Simulation summary

r²SCAN gives CuFeMg₁₄O₁₆ (P4/mmm) (remark: doubtful) a spin polarization near the Fermi level of -97.59 %.

PBE predicts that ordered GaAs₀.₂Sb₀.₈ (Imm2) has a mean atomic volume of 28.7 A^3/atom.

PBEsol gives CdIn2Se4 (P-42m) (+4.5% shear strain between [110] and [001]) an elastic strain energy of 3.862 meV atom⁻¹ and a shear stress σ_s of 0.971 GPa.

In the lab, Y (P63/mmc) shows a volume of 33.79 Å³/atom (diffraction). MACE-MPA-0 (machine-learned potential) predicts that hexagonal close-packed Y has a mean atomic volume of 32.4 A^3/atom.

As measured, unstrained HfO2 (monoclinic, P21/c) has a smallest direct gap of 5.61 eV (powder, 300 K, diffuse reflectance). HSE06@PBE predicts that HfO₂ (P4₂/nmc) (-1.2% uniaxial strain along [001]) has a calculated minimum direct energy gap of 6.466 eV.

AM05 gives C₂CoNi (P4/mmm) (on the lattice of CoNiB2) a DOS within ~0.2 eV of E_F of 0.651 states/eV per atom, a mean Fermi velocity ⟨v_F⟩ of 4.311 10⁵ m/s, a spin polarization near the Fermi level of -13.24 % and a largest local magnetic moment (spin contribution) of 0.704 Bohr magnetons.

GFN1-xTB (tight binding) predicts that ordered W₀.₅Mo₀.₅Se₂ (P6̄m2) (+3.6% biaxial strain in the (0001) plane) has an elastic strain energy of 26.05 meV atom⁻¹ and an average in-plane stress (σ_xx + σ_yy)/2 (tensile > 0) of 5.660 GPa.

PET-OMAD-S (machine-learned potential) predicts that In4P3As (I-42m) (remark: without LO-TO splitting) has a highest optical phonon frequency at Γ of 327 cm-1.

HSE06@PBE gives Au₂Br₅ClCs₂ (Fmm2) (-1.5% biaxial strain in the (001) plane) a calculated minimum direct energy gap of 1.122 eV.

PBE+D3(BJ) gives NbS₇SeW₃ (Pm) (+0.75% uniaxial strain along [010]) (remark: doubtful) a DOS within ~0.4 eV of E_F of 0.232 states/eV per atom.

LDA predicts that BiNiO₃ (P4mm) (at 6 GPa) has a DOS within ~0.2 eV of E_F of 0.290 states/eV per atom.

PBEsol predicts that AlLa₂O₆Sc (I4/m) has a cell parameter a of 5.494 Å, a lattice parameter c of 7.852 Å, a density ρ of 6.246 g/cm^3, a mean nearest-neighbour distance of 2.030 Å, a minimum first-shell coordination distance d_min of O of 1.884 Å and a longest O–X distance (X = first-shell neighbor) of 2.070 Å.

revPBE predicts that rocksalt GaP has a DOS within ~0.2 eV of E_F of 0.528 states/eV per atom and a mean Fermi velocity ⟨v_F⟩ of 8.120 10⁵ m/s.

As measured, Bi (phase not stated) has a band gap of 0.8 eV (monolayer, planar honeycomb bonded to SiC(0001), topologically nontrivial gap). PBE gives Bi (Pm3̄m) (at 10 GPa) a calculated band gap of 0.00 eV.

PBE gives CaO₆SrZr₂ (P4/mmm) a calculated band gap of 3.30 eV.

PBE predicts that Cr₇HfLu (R3̄m) has a net magnetization of 0.00 μB/atom.

PBE gives Au₂Se₃Sn (Imm2) a DOS within ~0.2 eV of E_F of 0.230 states/eV per atom.

PET-OMat-S (machine-learned potential) predicts that N₂ScTi (P4/mmm) has a B_0 of 226 GPa.

PBE gives CdInSeTe (P4/mmm) (+4.5% uniaxial strain along [110], other dimensions held) a DOS within ~0.2 eV of E_F of 0.239 states/eV per atom and a mean Fermi velocity ⟨v_F⟩ of 10.71 10⁵ m/s.

LDA predicts that F₄FeKNa (Fmm2) has a net magnetization of 0.00 μB/atom.

SevenNet-0 (machine-learned potential) gives AlInO₃ (R3c) (-1% uniaxial strain along [1-100]) an elastic strain energy of 0.816 meV atom⁻¹ and a uniaxial stress (tension positive) of -2.497 GPa.

PBEsol gives CuO₃W (Pm3̄m) a mean atomic volume of 11.5 A^3/atom.

PBE+U predicts that Mn₂O₇Sc₂ (Fd3̄m) has a formation energy from the elements of -2.81 eV atom⁻¹.

PET-OMat-S (machine-learned potential) predicts that Pt3Au2CuSn6 (P-3m1) (remark: without LO-TO splitting) has a highest optical phonon frequency at Γ of 222 cm-1.

Experiment gives O2V (monoclinic M1, P21/c) a bulk modulus of 194 GPa (single crystal, 300 K, single-crystal XRD equation of state). MACE-MPA-0 (machine-learned potential) gives rutile O₂V (P4₂/mnm) a B_0 of 210 GPa.

MACE-MPA-0 (machine-learned potential) gives SnGe (P63mc) (+2.4% uniaxial strain along [0001], other dimensions held) an elastic strain energy of 5.074 meV atom⁻¹ and a uniaxial stress (tension positive) of 2.232 GPa.

PBEsol predicts that hcp Cu (-1% biaxial strain in the (0001) plane) has a lattice strain perpendicular to the (0001) planes of 0.655 %.

PBEsol predicts that AgNbRu₂ (Fm3̄m) has a B_0 of 238 GPa.

PBEsol gives Al4PAs3 (Pmm2) (remark: without LO-TO splitting) a highest optical phonon frequency at Γ of 413 cm-1.

MACE-MPA-0 (machine-learned potential) predicts that KYHf2O6 (Fm-3m) (remark: without LO-TO splitting) has a highest optical phonon frequency at Γ of 861 cm-1.

r²SCAN predicts that an ultrathin sheet of BiGaGeTe₄ (on the lattice of GeBiSbTe4) (remark: doubtful) has a workfunction of 5.11 eV.

HSE06@PBE predicts that In6P5As (Cm) (+2% uniaxial strain along [001], other dimensions held) has a calculated minimum direct energy gap of 1.023 eV.